Simulation summary

| formula | symmetry | system | functional | remark | result | measured |
|---|---|---|---|---|---|---|
| LaLuO3 | P3m1 | - | MS2 | - | calculated E<sub>g</sub>^dir 4.582 eV | LaLuO3 (Pnma): optical gap = 5.6 eV (at an unstated temperature, on a single crystal) |
| Sr2NbTiO6 | P4/mmm | -1.5% biaxial strain in the (110) plane | PBEsol | - | strain energy 6.434 meV/atom; mean in-plane stress σ<sub>∥</sub> (positive = tensile) -5.454 GPa | - |
| ZrTi2Cd2Sn2 | Fmmm | - | LDA | - | formation energy -0.23 eV atom⁻¹ | - |
| monoclinic tungsten trioxide | P2<sub>1</sub>/c | +1% (001) biaxial strain | PBEsol | - | longest O bond length in the first coordination shell 2.059 Å; strain perpendicular to the (001) plane -0.669 % | - |
| K<sub>2</sub>TaVO<sub>6</sub> | Amm2 | -2.25% (001) biaxial strain | PBE+U | - | calculated E<sub>g</sub>^dir 2.712 eV | - |
| 6H-zinc sulfide | - | initialized in form 1 of P63mc | PBEsol | - | calculated electronic band gap 2.11 eV | band gap = 3.84 eV (6H) |
| ordered Hf<sub>0.5</sub>Zr<sub>0.25</sub>Ti<sub>0.25</sub>S<sub>2</sub> | P-42m | under 10 GPa | LDA | - | relative change in volume ΔV/V<sub>0</sub> -7.269 % | - |
| Pt<sub>3</sub>Zn<sub>3</sub>Sn<sub>2</sub> | R3m | - | RPBE | - | formation energy -0.18 eV atom⁻¹ | - |
| HfSiS | P4/nmm | - | PBE | - | G<sub>H</sub> 92.77 GPa; Hill-averaged Young's modulus 227.6 GPa; c<sub>11</sub> 253.6 GPa; c<sub>12</sub> 86.08 GPa; c<sub>13</sub> 82.62 GPa; c<sub>33</sub> 240.4 GPa | - |
| CdPbSeTe | P3m1 | - | PBE | without LO-TO splitting | ω<sub>max</sub>(Γ) 157 cm-1 | - |
| NaMnH<sub>3</sub> | Pm-3m | -1.5% (111) biaxial strain | HSE06 | not the ground state | calculated electronic band gap 2.45 eV | - |
| In<sub>2</sub>GaBP<sub>4</sub> | Pm | - | LDA | - | calculated electronic band gap 0.24 eV | - |
| PtPd | Fd-3m | - | PBEsol | doubtful: it includes the strain energy of another functional's geometry | ΔE vs. R-3m order 1.047 meV/atom | - |
| Ti<sub>3</sub>Ta<sub>3</sub>C<sub>4</sub>Si<sub>2</sub> | P3m1 | +1.6% (0001) biaxial strain, out-of-plane dimension fixed | PET-OMat-S (machine-learned potential) | - | strain energy 8.929 meV/atom; mean in-plane stress σ<sub>∥</sub> (positive = tensile) 6.870 GPa | - |
| TiCrAlC | P-3m1 | P3m1-ordered, unlike-pair fraction 17% | LDA | - | DOS near E<sub>F</sub> (about ±0.4 eV) 0.691 states/eV per atom | - |
| GeSi<sub>2</sub>N<sub>4</sub> | Pm | under 10 GPa | HSE06@PBE | - | calculated E<sub>g</sub>^dir 5.603 eV | - |
| ordered Ge<sub>0.125</sub>Si<sub>0.875</sub>C | P3m1 | under uniaxial strain of -0.75% in the [0001] direction | GFN1-xTB (tight binding) | - | calculated E<sub>g</sub>^dir 3.078 eV | - |
| ordered Sn<sub>0.4</sub>Si<sub>0.6</sub> | C2/m | - | PBEsol | - | formation energy 0.10 eV atom⁻¹ | - |
| ordered Hf<sub>0.5</sub>Zr<sub>0.25</sub>Ti<sub>0.25</sub>O<sub>2</sub> | Pm | +3% (001) biaxial strain | PBEsol | - | longest Hf bond length in the first coordination shell 2.391 Å; strain perpendicular to the (001) plane -3.685 % | - |
| Ba2ZrTiO6 | P4/mmm | - | SevenNet-l3i5 (machine-learned potential) | - | G<sub>H</sub> 92.43 GPa; Hill-averaged Young's modulus 231.3 GPa; c<sub>11</sub> 280.6 GPa; c<sub>12</sub> 95.63 GPa; c<sub>13</sub> 91.33 GPa; c<sub>33</sub> 278.3 GPa | - |
| AuTe2Cl | Cmcm | +1% uniaxial strain along [100] | r2SCAN+D3(BJ) | - | strain energy 0.704 meV/atom; tension-positive uniaxial stress 0.865 GPa | - |
| Al<sub>5</sub>GaAs<sub>4</sub>Sb<sub>2</sub> | P1 | -1% (100) biaxial strain | PBE0@PBE | - | calculated electronic band gap 2.19 eV | - |
| Ge<sub>2</sub>MoCrTe<sub>6</sub> | - | 2D sheet, both in-plane lattice constants changed by +2% | PET-OMat-S (machine-learned potential) | - | strain energy 6.095 meV/atom; mean in-plane 2D stress (positive = tensile) 1.134 N/m | - |
| ordered PtGe<sub>0.5</sub>Si<sub>0.5</sub> | P2<sub>1</sub> | - | PBE | - | formation energy -0.42 eV atom⁻¹ | - |